* layered LiCoO2 (space group R-3m): GGA-PBE polycrystalline shear modulus in the Voigt-Reuss-Hill approximation 88.73 GPa, E<sub>Hill</sub> 221.3 GPa, elastic stiffness c11 338.2 GPa, elastic stiffness c12 99.70 GPa, elastic stiffness c13 65.70 GPa; vs measured: shear modulus 80 GPa (pulse-echo ultrasound), Young's modulus 198 GPa (pulse-echo ultrasound)
* tetragonal ordered Hf<sub>0.5</sub>Ti<sub>0.5</sub>C (space group P4/mmm): PET-MAD-S 1.6 (machine-learned potential) polycrystalline shear modulus in the Voigt-Reuss-Hill approximation 176.5 GPa, E<sub>Hill</sub> 418.7 GPa, elastic stiffness c11 457.4 GPa, elastic stiffness c12 127.4 GPa, elastic stiffness c13 84.87 GPa, elastic stiffness c33 489.9 GPa
* B1 KCl: r2SCAN+D3(BJ) polycrystalline shear modulus in the Voigt-Reuss-Hill approximation 11.14 GPa, E<sub>Hill</sub> 28.55 GPa, elastic stiffness c11 54.63 GPa, elastic stiffness c12 5.37 GPa, elastic stiffness c44 6.12 GPa; vs measured: shear modulus 10 GPa, Young's modulus 25 GPa (cubic, polycrystal, 293 K), C11 40.69 GPa (cubic, single crystal, 298 K), C12 7.11 GPa (cubic, single crystal, 298 K), C44 6.3 GPa (cubic, single crystal)
* In2AlSb3 (space group P-3m1): PET-MAD-S 1.6 (machine-learned potential) polycrystalline shear modulus in the Voigt-Reuss-Hill approximation 24.48 GPa, E<sub>Hill</sub> 63.83 GPa, elastic stiffness c11 86.97 GPa, elastic stiffness c12 33.28 GPa, elastic stiffness c13 43.69 GPa, elastic stiffness c33 72.68 GPa
* W3SnC (space group Pm-3m): SevenNet-l3i5 (machine-learned potential) polycrystalline shear modulus in the Voigt-Reuss-Hill approximation 55.05 GPa, E<sub>Hill</sub> 152.9 GPa, elastic stiffness c11 340.0 GPa, elastic stiffness c12 172.8 GPa, elastic stiffness c44 41.36 GPa, isotropic Poisson ratio (VRH) 0.389
* Ca3O2Se (space group P-3m1): SevenNet-0 (machine-learned potential) polycrystalline shear modulus in the Voigt-Reuss-Hill approximation 37.75 GPa, E<sub>Hill</sub> 95.37 GPa, elastic stiffness c11 113.4 GPa, elastic stiffness c12 56.62 GPa, elastic stiffness c13 35.60 GPa, elastic stiffness c33 121.8 GPa
* rhombohedral InGaAsP (space group R3m): PET-OMAD-S (machine-learned potential) polycrystalline shear modulus in the Voigt-Reuss-Hill approximation 30.40 GPa, E<sub>Hill</sub> 78.54 GPa, elastic stiffness c11 105.5 GPa, elastic stiffness c12 41.97 GPa, elastic stiffness c13 36.02 GPa, elastic stiffness c33 127.7 GPa
* In3GaSe4 (space group P3m1): MACE-MPA-0+D3(BJ) (machine-learned potential) polycrystalline shear modulus in the Voigt-Reuss-Hill approximation 15.62 GPa, E<sub>Hill</sub> 40.09 GPa, elastic stiffness c11 71.06 GPa, elastic stiffness c12 26.84 GPa, elastic stiffness c13 11.09 GPa, elastic stiffness c33 47.47 GPa
* RuMn3Te8 (space group R-3): PET-OMat-S (machine-learned potential) polycrystalline shear modulus in the Voigt-Reuss-Hill approximation 70.26 GPa, E<sub>Hill</sub> 169.3 GPa, elastic stiffness c11 200.0 GPa, elastic stiffness c12 56.76 GPa, elastic stiffness c13 47.86 GPa, elastic stiffness c33 161.5 GPa
* rhombohedral ZnSiSe<sub>3</sub> (space group R3c), using the ZnSiS<sub>3</sub> cell parameters: GGA-PBE polycrystalline shear modulus in the Voigt-Reuss-Hill approximation 38.81 GPa, E<sub>Hill</sub> 107.1 GPa, elastic stiffness c11 214.4 GPa, elastic stiffness c12 135.0 GPa, elastic stiffness c13 111.8 GPa
* cubic perovskite LiBaH<sub>3</sub>: PBE+D3 polycrystalline shear modulus in the Voigt-Reuss-Hill approximation 40.78 GPa, E<sub>Hill</sub> 90.62 GPa, elastic stiffness c11 89.65 GPa, elastic stiffness c12 13.41 GPa, elastic stiffness c44 42.66 GPa
* monoclinic Ta<sub>2</sub>W<sub>3</sub>Ge<sub>5</sub>Si<sub>5</sub> (space group Cm): PET-OMAD-S (machine-learned potential) polycrystalline shear modulus in the Voigt-Reuss-Hill approximation 136.3 GPa, E<sub>Hill</sub> 328.1 GPa
* rutile SnO<sub>2</sub>: GGA-PBE polycrystalline shear modulus in the Voigt-Reuss-Hill approximation 76.90 GPa, E<sub>Hill</sub> 197.3 GPa, elastic stiffness c11 182.6 GPa, elastic stiffness c12 128.3 GPa, elastic stiffness c13 109.1 GPa; vs measured: shear modulus 101.8 GPa (single crystal, average of measured elastic constants), Young's modulus 263 GPa (298 K), C11 261.7 GPa (cassiterite (rutile structure), 298 K), C12 177.2 GPa (single crystal), C13 155.5 GPa (single crystal)
* tetragonal SrCaSn<sub>2</sub>O<sub>6</sub> (space group P4/mmm): rigid-ion Morse (force field) polycrystalline shear modulus in the Voigt-Reuss-Hill approximation 92.53 GPa, E<sub>Hill</sub> 232.0 GPa, elastic stiffness c11 299.8 GPa, elastic stiffness c12 86.68 GPa, elastic stiffness c13 84.95 GPa, elastic stiffness c33 300.6 GPa
* orthorhombic ordered Mg<sub>0.5</sub>Zn<sub>0.5</sub>O (space group Pmn2<sub>1</sub>): DFT-LDA polycrystalline shear modulus in the Voigt-Reuss-Hill approximation 42.73 GPa, E<sub>Hill</sub> 116.3 GPa
* L12 AuTi<sub>3</sub>: PET-OMAD-S (machine-learned potential) polycrystalline shear modulus in the Voigt-Reuss-Hill approximation 20.97 GPa, E<sub>Hill</sub> 59.70 GPa, elastic stiffness c11 142.9 GPa, elastic stiffness c12 123.2 GPa, elastic stiffness c44 34.60 GPa
* Sr2ZrTiO6 (space group P4/mmm): GGA-PBE polycrystalline shear modulus in the Voigt-Reuss-Hill approximation 96.62 GPa, E<sub>Hill</sub> 240.8 GPa, elastic stiffness c11 309.9 GPa, elastic stiffness c12 82.25 GPa, elastic stiffness c13 81.23 GPa
* orthorhombic BAlNAs (space group Pmc2<sub>1</sub>), using the BAlNP cell parameters: GGA-PBEsol polycrystalline shear modulus in the Voigt-Reuss-Hill approximation 44.29 GPa, E<sub>Hill</sub> 123.8 GPa, isotropic Poisson ratio (VRH) 0.398, polycrystalline P-wave velocity 7.554 km/s, polycrystalline shear wave velocity 3.114 km/s
* tetragonal Li<sub>4</sub>MoO<sub>4</sub> (space group I4/m): MACE-MPA-0 (machine-learned potential) polycrystalline shear modulus in the Voigt-Reuss-Hill approximation 36.57 GPa, E<sub>Hill</sub> 95.81 GPa, elastic stiffness c11 135.4 GPa, elastic stiffness c12 64.66 GPa, elastic stiffness c13 61.92 GPa, elastic stiffness c33 112.0 GPa
* Lu2O3 (space group P-4m2): r2SCAN meta-GGA polycrystalline shear modulus in the Voigt-Reuss-Hill approximation 49.07 GPa, E<sub>Hill</sub> 130.5 GPa, elastic stiffness c11 212.0 GPa, elastic stiffness c12 127.6 GPa, elastic stiffness c13 57.96 GPa; vs measured: Lu2O3 (Ia-3): Young's modulus 178 GPa (ceramic); Lu2O3 (Mn2O3 type, Ia-3): shear modulus 69.31 GPa (polycrystal, 293 K, 96% dense, resonance)
* orthorhombic Fe<sub>3</sub>Co<sub>6</sub>InAl<sub>2</sub> (space group Immm): MACE-MPA-0 (machine-learned potential) polycrystalline shear modulus in the Voigt-Reuss-Hill approximation 88.63 GPa, E<sub>Hill</sub> 232.0 GPa
* 2H-SnS<sub>2</sub>: DFT-LDA polycrystalline shear modulus in the Voigt-Reuss-Hill approximation 26.27 GPa, E<sub>Hill</sub> 65.33 GPa, ΔE (vs. Fd-3m phase) -9.91 meV per atom, isotropic Poisson ratio (VRH) 0.243
* CdO (space group Fm-3m): DFT-LDA polycrystalline shear modulus in the Voigt-Reuss-Hill approximation 49.62 GPa, E<sub>Hill</sub> 135.1 GPa, elastic stiffness c11 236.3 GPa, elastic stiffness c12 125.6 GPa, elastic stiffness c44 46.11 GPa, isotropic Poisson ratio (VRH) 0.361
* orthorhombic Ag<sub>2</sub>CuIn (space group Pmm2): PET-MAD-S 1.6 (machine-learned potential) polycrystalline shear modulus in the Voigt-Reuss-Hill approximation 28.38 GPa, E<sub>Hill</sub> 77.19 GPa, isotropic Poisson ratio (VRH) 0.360, polycrystalline P-wave velocity 3.651 km/s, polycrystalline shear wave velocity 1.708 km/s, Debye temperature from elastic constants 223.5 K
* rhombohedral Ga<sub>2</sub>O<sub>3</sub> (space group R-3), using the Al<sub>2</sub>O<sub>3</sub> cell parameters: CHGNet 0.3.0 (machine-learned potential) polycrystalline shear modulus in the Voigt-Reuss-Hill approximation 85.14 GPa, E<sub>Hill</sub> 233.6 GPa, elastic stiffness c11 489.3 GPa, elastic stiffness c12 303.1 GPa, elastic stiffness c13 226.8 GPa, elastic stiffness c33 336.4 GPa; vs measured: unstrained Ga2O3 (C2/m): shear modulus 79.9 GPa (single crystal, resonant ultrasound spectroscopy), Young's modulus 209.3 GPa (single crystal, resonant ultrasound spectroscopy)
* rhombohedral CoNiGe<sub>4</sub> (space group R-3m): PET-OMat-S (machine-learned potential) polycrystalline shear modulus in the Voigt-Reuss-Hill approximation 33.07 GPa, E<sub>Hill</sub> 91.08 GPa, elastic stiffness c11 165.5 GPa, elastic stiffness c12 101.8 GPa, elastic stiffness c13 103.1 GPa, elastic stiffness c33 162.1 GPa
* tetragonal In<sub>6</sub>AsSb<sub>5</sub> (space group P-4m2): PET-OMat-S (machine-learned potential) polycrystalline shear modulus in the Voigt-Reuss-Hill approximation 18.14 GPa, E<sub>Hill</sub> 47.28 GPa, elastic stiffness c11 68.65 GPa, elastic stiffness c12 20.59 GPa, elastic stiffness c13 31.65 GPa, elastic stiffness c33 55.12 GPa
* monoclinic LaYF<sub>6</sub> (space group P2/m): GGA-PBE polycrystalline shear modulus in the Voigt-Reuss-Hill approximation 30.95 GPa, E<sub>Hill</sub> 80.78 GPa
* cubic Ba<sub>2</sub>HfTiO<sub>6</sub> (space group Fm-3m): SevenNet-l3i5 (machine-learned potential) polycrystalline shear modulus in the Voigt-Reuss-Hill approximation 95.25 GPa, E<sub>Hill</sub> 238.3 GPa, elastic stiffness c11 282.6 GPa, elastic stiffness c12 98.10 GPa, elastic stiffness c44 97.31 GPa, isotropic Poisson ratio (VRH) 0.251
* hexagonal Mo<sub>3</sub>C<sub>2</sub>Si (space group P6<sub>3</sub>/mmc): SevenNet-l3i5 (machine-learned potential) polycrystalline shear modulus in the Voigt-Reuss-Hill approximation 53.16 GPa, E<sub>Hill</sub> 148.2 GPa, elastic stiffness c11 271.8 GPa, elastic stiffness c12 185.6 GPa, elastic stiffness c13 221.1 GPa, elastic stiffness c33 329.8 GPa
* FeCoPt6 (space group P4mm): SevenNet-l3i5 (machine-learned potential) polycrystalline shear modulus in the Voigt-Reuss-Hill approximation 87.98 GPa, E<sub>Hill</sub> 235.7 GPa, ω<sub>max</sub>(Γ) of the simulation cell 194.2 cm⁻¹, isotropic Poisson ratio (VRH) 0.339, polycrystalline P-wave velocity 4.445 km/s, polycrystalline shear wave velocity 2.192 km/s
* half-Heusler YNiBi: r2SCAN meta-GGA polycrystalline shear modulus in the Voigt-Reuss-Hill approximation 54.14 GPa, E<sub>Hill</sub> 134.5 GPa, elastic stiffness c11 179.6 GPa, elastic stiffness c12 40.86 GPa, elastic stiffness c44 45.84 GPa